Calculated properties

Formula	Space group	System	expt.	Theory	Remark	Volume per atom [Å³ per atom]
AlAsGa2Sb2	C222_1	-	-	PET-MAD-S 1.6 (machine-learned potential)	-	26.8
ClCs3F5Rh	Cm	-	-	GGA-PBEsol	-	26.9
Al2In3P5	R3m	-	-	r²SCAN	-	23.5
Cu4Nb3Ru5	Pmmm	-	-	MACE-MPA-0 (machine-learned potential)	-	14.2
AgBi2Ca	P4/nmm	-	-	r²SCAN	-	27.4
MnRu2Ga	R-3m	-1.5% biaxial strain in the (10-10) plane	-	GGA-PBEsol	-	12.7
AlMg2Ni	P6_3/mmc	-1.5% uniaxial strain along [1-100]	-	PET-OMat-S (machine-learned potential)	-	16.8
C16H16N2S4	P-1	-	-	r²SCAN+D3(BJ)-ATM	-	10.7
SrAgSb	P-6m2	-	SrAgSb (P63/mmc): volume 27.93 Å³/atom (diffraction)	GGA-PBEsol	-	27.6
NiRu2Sn	P4/mmm	-	-	MACE-MPA-0 (machine-learned potential)	-	14.5
RuTiTaO6	P42nm	-	-	r²SCAN	-	11.0
La6LuSe8	Fm-3m	-	-	HSE	-	29.4
Au4V	C2/m	+3% biaxial strain in the (100) plane	-	r²SCAN	doubtful: the cells may be in different spin or electronic states, so their differences needn't come from the stated change	17.3
GeO	Cmc21	-	-	rVV10	-	15.6
Cs2Li2O4Rh	Immm	-	-	r²SCAN	-	16.2
Au4In3Sb	Pmmm	-	-	MACE-MPA-0 (machine-learned potential)	-	23.8
Nb5Pb	Cmmm	-	-	HSE	-	18.6
Ag2Ga2SSe3	P1	-	-	GGA-PBEsol	-	23.3
Hf4SnC3	P63/mmc	-	-	TPSS	-	14.9
Hf5Si2Sn	I4/mcm	-	-	GGA-PBEsol	-	19.0
CuNpOSb	P4/nmm	-	-	GGA-PBEsol	-	17.1
CoGe2Hf	P4/nmm	-	-	HSE	-	15.6
NiAs-type SV	-	at 10 GPa	SV (P63/mmc) at ambient pressure: volume 14.21 Å³/atom (diffraction)	GGA-PBEsol	-	12.1
PtTa3	Cmmm	at 8 GPa	-	r²SCAN	-	16.7